| Crystal | Space group | System | expt. | Theory | Remark | net magnetization [μ_B/atom] |
|---|---|---|---|---|---|---|
| cubic NiReBa2O6 | Fm-3m | in the Ba2UNiO6 lattice | unstrained NiReBa2O6 (Fm-3m): saturation moment per atom 0.1 μB | GGA-PBEsol | - | 0.2 |
| monoclinic Cr5RbS8 | C2/m | ε_biax = +1% in the (001) plane | - | mTASK | - | 1.1 |
| tetragonal AlCo4Ti3 | P4/mmm | - | - | SCAN | doubtful | 0.4 |
| NpGe3 | P4/mmm | - | - | HSE | - | 0.0 |
| monoclinic GaFeInF6 | C2 | magnetic configuration: parallel | - | PBEsol+U | doubtful: the cell isn't fully relaxed | 0.4 |
| tetragonal HfCrF6 | I4/mmm | AFM, alternating (101) planes | - | PBEsol+U | - | 0.0 |
| trigonal In2CuNi3 | P3m1 | in the Au3CuIn2 lattice | - | optB88-vdW | doubtful: a control may not isolate what it is meant to, or may not be quite as described | 0.0 |
| trigonal FeAcO6I | P312 | - | - | PBEsol+SOC | - | 0.0 |
| rhombohedral OsLiP2O6 | R3m | - | - | HSE | - | 0.3 |
| Mn2CoInN | P4/mmm | +2% biaxial strain in the (001) plane, other dimensions held | - | HSE | - | 1.6 |
| austenite (Fe) | - | -0.5% uniaxial deformation along [110] | Fe (fcc, Fm-3m): saturation moment per atom 2.5 μB (film, metastable fcc, epitaxial, high-spin, lattice constant 3.65 A) | AM05 | - | 2.4 |
| VCo4Ga3 | P4/mmm | - | - | SOGGA11 | doubtful | 0.3 |
| monoclinic V6K2O13 | C2/m | - | - | PBE+U | - | 0.3 |
| orthorhombic NiPtCo2 | Pmma | at a pressure of 8 GPa | - | rMS-RPBEl | - | 1.2 |
| orthorhombic PdPt2Fe3 | Imma | AFM, alternating (110) planes | - | GGA-PBEsol | - | 0.0 |
| cubic AlMn | Pm-3m | AFM ↑↑↓↓ | - | HISS | - | 0.0 |
| orthorhombic Pt3CoFe2 | Cmmm | at a pressure of 10 GPa | - | GGA-PBEsol | - | 1.4 |
| orthorhombic Mn2B2Ge | Cmmm | - | - | DFT-LDA | - | 0.2 |
| CrPdAu6 | C2/m | - | - | optB88-vdW | - | 0.5 |
| hexagonal SnCoTi | P-62m | - | SnCoTi (C1_b half-Heusler, F-43m): saturation moment per atom 0.119 μB | r²SCAN | - | 0.2 |
| rhombohedral HgEu3STe3 | R3m | ε_biax = +2% in the (11-20) plane | - | r²SCAN | - | 2.6 |
| hexagonal Al3Pd2U | P6/mmm | - | - | HISS | not the ground state | 0.5 |
| cubic Rh4VMn3 | Im-3m | - | - | r²SCAN | - | 1.8 |
| tetragonal AlPu3 | P4mm | ε_biax = +1.2% in the (001) plane | - | GGA-PBEsol | - | 0.0 |
| trigonal Co2Fe3 | P-3m1 | -4.5% equibiaxial strain in (0001), other strain components zero | - | BEEF-vdW | - | 2.2 |
| double perovskite CoFeLa2O6 | R-3 | -1.5% uniaxial deformation along [0001] | - | SCAN | - | 0.5 |
| ScTi2As | Cmcm | - | - | r2SCAN+SOC | - | 0.4 |
| orthorhombic CuUCsSe3 | Cmcm | ε_biax = +0.5% in the (100) plane | - | HSE | - | 0.3 |
| Ni7Si | Fm-3m | - | - | GGA-PBEsol | - | 0.3 |
| orthorhombic FeNiSb2O8 | Cmmm | - | - | GGA-PBEsol | - | 0.3 |
| orthorhombic Al7CoNb2Ti2 | Imm2 | - | - | r²SCAN | - | 0.1 |
| cubic PtFe3 | Pm-3n | magnetic configuration: parallel | PtFe3 (Cu3Au type, Pm-3m): saturation moment per atom 2.24 μB (0 K, ordered state) | GGA-PBEsol | - | 2.1 |